Benchmark for (NO2)BF4 (P21/c)

Volume. Calculations give 11.76 Å³/atom with r2SCAN+rVV10. Measurements give 12.36 Å³/atom (100 K, diffraction).